DFT results

Task: estimate the GLLB-SC result for the SnSiGe2 (110) surface (I-42d, tetragonal) (H-terminated 10.3 Å slab).
Answer: calculated lowest direct band-gap energy E_dir 1.529 eV

Task: estimate the WC result for a (0001) film of SnCdO3 (about 15 Å thick, orientation given in the ordered crystal's axes, with magnesium in place of the outermost cadmium).
Answer: calculated lowest direct band-gap energy E_dir 1.691 eV

Q: What does HSE06@PBE give for the AlBP2 (11-20) surface (P3m1, trigonal) (thickness t = 13.9 Å)?
A: The calculated lowest direct band-gap energy E_dir is 1.460 eV.

Q: What does rSCAN give for a sheet of BiSbSeTe2 (R3m, rhombohedral) (3-layer-thick film)?
A: The calculated lowest direct band-gap energy E_dir is 0.451 eV.

Task: estimate the r²SCAN result for a sheet of α-PbO (P4/nmm, tetragonal) (2-layer-thick film).
Answer: calculated lowest direct band-gap energy E_dir 2.646 eV
In the lab, bulk PbO (P4/nmm) shows a smallest direct gap of 2.84 eV (300 K, optical absorption).

Task: estimate the GGA-PBE result for the zincblende SiSn (110) surface (H-terminated 8.6 Å slab).
Answer: calculated lowest direct band-gap energy E_dir 1.260 eV

Q: What does PW91 give for the Co2SbAsS2 (001) surface (P21, monoclinic) (thickness t = 5.7 Å) (remark: doubtful: the gap is so narrow that the bands may be crossed or inverted)?
A: The calculated lowest direct band-gap energy E_dir is 0.155 eV.

Q: What does PBE0@PBE give for a sheet of BiSbTe3 (P21/m) (1 layer)?
A: The calculated lowest direct band-gap energy E_dir is 1.996 eV.

Task: estimate the HSE06@PBE result for SnNaN (P63mc, hexagonal).
Answer: calculated lowest direct band-gap energy E_dir 2.208 eV

Task: estimate the r2SCAN+rVV10 result for PbBr2 (Cmce) (remark: doubtful: a label or description may not fit the structure that was computed).
Answer: calculated lowest direct band-gap energy E_dir 2.921 eV
In experiments on PbBr2 (Pnma), the band gap is 4.1 eV (8 K, two-photon excitation spectroscopy).

Task: estimate the HSE06 result for the TiZrO4 (010) surface (P2/c, monoclinic) (thickness t = 11.0 Å).
Answer: calculated lowest direct band-gap energy E_dir 4.381 eV
In the lab, bulk TiZrO4 (alloy, Pbcn) shows a band gap of 3.65 eV (diffuse reflectance at room temperature).

Task: estimate the HSE06 result for Zn2AsBr (R3m).
Answer: calculated lowest direct band-gap energy E_dir 0.291 eV

Q: What does HSE06@PBE give for the (100) surface of GeSiO4 (Pmn21) (8.4 Å film)?
A: The calculated lowest direct band-gap energy E_dir is 2.909 eV.

Q: What does GGA-PBE give for the (110) surface of Ba2YTaO6 (Fm-3m) (8.9 Å film)?
A: The calculated lowest direct band-gap energy E_dir is 2.206 eV.
In experiments on bulk Ba2YTaO6 (Fm-3m), the band gap is 4.6 eV (powder, diffuse reflectance).

Q: What does GGA-PBEsol give for scheelite-type ThGeO4?
A: The calculated lowest direct band-gap energy E_dir is 4.084 eV.

Q: What does PW91+U give for a (111) film of Li2Te (thickness ~11 Å, Cu replacing the outermost Li atoms)?
A: The calculated lowest direct band-gap energy E_dir is 1.593 eV.

Q: What does HSE06 give for the (110) surface of galena (PbS) (Fm-3m, cubic) (thickness t = 8.5 Å)?
A: The calculated lowest direct band-gap energy E_dir is 2.135 eV.
Measurements on bulk PbS (rocksalt, Fm-3m) find a smallest direct gap of 0.41 eV (300 K).

Q: What does PBEsol+D3 give for a sheet of BiSbSTe2 (R3m) (1 layer)?
A: The calculated lowest direct band-gap energy E_dir is 1.082 eV.

Q: What does GGA-PBEsol give for the GaBN2 (11-20) surface (P3m1, trigonal) (thickness t = 8.6 Å)?
A: The calculated lowest direct band-gap energy E_dir is 2.131 eV.

Task: estimate the LDA result for the AgSrAs (11-20) surface (P63/mmc, hexagonal) (thickness t = 4.4 Å).
Answer: calculated lowest direct band-gap energy E_dir 0.592 eV

Task: estimate the GGA-PBE result for the Zn3Be3S4Se2 (010) surface (Cm, monoclinic) (thickness t = 11.2 Å).
Answer: calculated lowest direct band-gap energy E_dir 2.934 eV

Task: estimate the optB88-vdW result for a sheet of SnBiSbTe4 (R3m) (1 layer).
Answer: calculated lowest direct band-gap energy E_dir 0.866 eV

Q: What does HSE06@PBE give for the AlGa2N3 (010) surface (Imm2, orthorhombic) (thickness t = 18.9 Å)?
A: The calculated lowest direct band-gap energy E_dir is 3.526 eV.
Experimentally, AlGa2N3 (alloy, P63mc) has a band gap of 4.09 eV (film, photoluminescence peak).

Q: What does LDA give for the Hf2MgN3I (110) surface (P4/mmm, tetragonal) (thickness t = 4.5 Å)?
A: The calculated lowest direct band-gap energy E_dir is 0.902 eV.

Task: estimate the HSEsol result for CuRbTe (P4/nmm, tetragonal).
Answer: calculated lowest direct band-gap energy E_dir 1.453 eV

Q: What does HSE06@PBE give for the Al2PSb (11-20) surface (P3m1, trigonal) (thickness t = 10.2 Å)?
A: The calculated lowest direct band-gap energy E_dir is 1.708 eV.

Task: estimate the revPBE+D3(BJ) result for the HgK2O2 (100) surface (I4/mmm, tetragonal) (thickness t = 3.9 Å).
Answer: calculated lowest direct band-gap energy E_dir 1.750 eV

Q: What does PBE0@PBE give for the pyrite-type CdSe2 (001) surface (Pa-3, cubic) (thickness t = 6.7 Å)?
A: The calculated lowest direct band-gap energy E_dir is 2.590 eV.

Q: What does HSE06@PBE give for tetragonal ZrO2?
A: The calculated lowest direct band-gap energy E_dir is 6.191 eV.
In the lab, ZrO2 (tetragonal, P42/nmc) shows a smallest direct gap of 5.87 eV (film, nanostructure, 5 nm layers in Al2O3 nanolaminate, Al2O3 absorption subtracted, optical transmission and reflection).

Task: estimate the HSE06+D3(BJ)-ATM result for the InSc2N3 (10-10) surface (P-3m1, trigonal) (thickness t = 5.6 Å).
Answer: calculated lowest direct band-gap energy E_dir 1.033 eV

Q: What does HSE06@PBE give for ZrHfO4 (P21/m, monoclinic)?
A: The calculated lowest direct band-gap energy E_dir is 6.309 eV.

Q: What does GGA-PBE give for the (010) surface of lautite (CuAsS) (thickness t = 5.7 Å)?
A: The calculated lowest direct band-gap energy E_dir is 0.931 eV.